Calculated properties

- tetragonal Ga3P2As (P-4m2): GGA-PBEsol a 3.897 Å, cell length c 16.52 Å, density 4.581 g/cc, average nearest-neighbor distance 2.381 Å, mean separation ⟨d⟩ between phosphorus and its 4 closest neighbors 2.366 Å
- MgCl2 (anhydrous magnesium chloride), 2D slab, bilayer, 180° twist, Cl on top of Cl: PBE+D3(BJ) a 3.622 Å, average nearest-neighbor distance 2.506 Å, separation of the outermost nuclei along the surface normal 9.164 Å, center-to-center interlayer distance 6.399 Å
- InGaSeTe, 2D slab, bilayer, 180° twist, Te on top of Se: PBE+D3(BJ) a 4.050 Å, average nearest-neighbor distance 2.647 Å, separation of the outermost nuclei along the surface normal 14.29 Å, center-to-center interlayer distance 9.085 Å
- TaS2, sheet, two layers, parallel, S over S: r2SCAN+D3(BJ) a 3.369 Å, average nearest-neighbor distance 2.466 Å, separation of the outermost nuclei along the surface normal 9.514 Å, center-to-center interlayer distance 6.478 Å
- rhombohedral germanium(II) telluride: GGA-PBEsol a 4.162 Å, cell length c 10.47 Å, density 6.348 g/cc, average nearest-neighbor distance 2.831 Å, mean separation ⟨d⟩ between germanium and its 6 closest neighbors 2.977 Å [experiment: a = 4.163 Å (powder X-ray diffraction), density = 6.18 g/cm³ (rhombohedral, 300 K)]
- PbHgTe2, 2D slab, bilayer, parallel stacking, Te over Hg: r2SCAN+D3(BJ) a 4.558 Å, average nearest-neighbor distance 2.890 Å, separation of the outermost nuclei along the surface normal 13.91 Å, center-to-center interlayer distance 8.568 Å
- orthorhombic GaAlP2 (Pmc2_1): GGA-PBEsol a 3.850 Å, b 6.660 Å, cell length c 6.332 Å, density 3.245 g/cc, average nearest-neighbor distance 2.358 Å, mean separation ⟨d⟩ between gallium and its 4 closest neighbors 2.360 Å
- PtTe, 2D slab, bilayer, parallel stacking, Te over Pt: rev-vdW-DF2 a 3.960 Å, average nearest-neighbor distance 2.636 Å, separation of the outermost nuclei along the surface normal 11.28 Å, center-to-center interlayer distance 7.214 Å
- Ce2TeI2, sheet: PBE+D3(BJ) a 4.353 Å, average nearest-neighbor distance 3.148 Å, separation of the outermost nuclei along the surface normal 7.665 Å
- MoSSe, 2D slab, bilayer, parallel stacking, Se over Mo: PBE+D3(BJ) a 3.216 Å, average nearest-neighbor distance 2.446 Å, separation of the outermost nuclei along the surface normal 9.462 Å, center-to-center interlayer distance 6.220 Å
- HfSeTe, 2D slab, bilayer, 180° twist, Te on top of Te: PBE+D3(BJ) a 3.805 Å, average nearest-neighbor distance 2.735 Å, separation of the outermost nuclei along the surface normal 9.845 Å, center-to-center interlayer distance 6.472 Å
- hexagonal NiFe (P-6m2): GGA-PBEsol a 2.472 Å, cell length c 4.059 Å, density 8.855 g/cc, average nearest-neighbor distance 2.472 Å, mean separation ⟨d⟩ between iron and its 12 closest neighbors 2.476 Å [experiment: NiFe (tetrataenite, P4/mmm): density = 8.28 g/cm³]
- HgGeSe2, 2D slab, 180°-twisted bilayer with Se in the hollow position: rev-vdW-DF2 a 4.113 Å, average nearest-neighbor distance 2.625 Å, separation of the outermost nuclei along the surface normal 12.38 Å, center-to-center interlayer distance 7.489 Å
- ZrNbN2 (P4/mmm): GGA-PBE a 3.187 Å, cell length c 4.509 Å, density 7.692 g/cc, average nearest-neighbor distance 2.254 Å, mean separation ⟨d⟩ between nitrogen and its 6 closest neighbors 2.254 Å
- orthorhombic In3AlN2Sb2 (Pmm2): GGA-PBEsol a 3.300 Å, b 4.289 Å, cell length c 12.39 Å, density 6.089 g/cc, average nearest-neighbor distance 2.268 Å, mean separation ⟨d⟩ between nitrogen and its 2 closest neighbors 2.015 Å
- tetragonal SnSiO4 (I-4): GGA-PBE a 5.324 Å, cell length c 7.840 Å, density 3.151 g/cc, average nearest-neighbor distance 1.694 Å, mean separation ⟨d⟩ between tin and its 4 closest neighbors 1.957 Å